Computed values

cubic TlF [Fm-3m] by AM05 -> volume per atom 21.8 Å^3/atom; vs experimental value: TlF (Pma2): volume 21.63 Å³/atom (diffraction)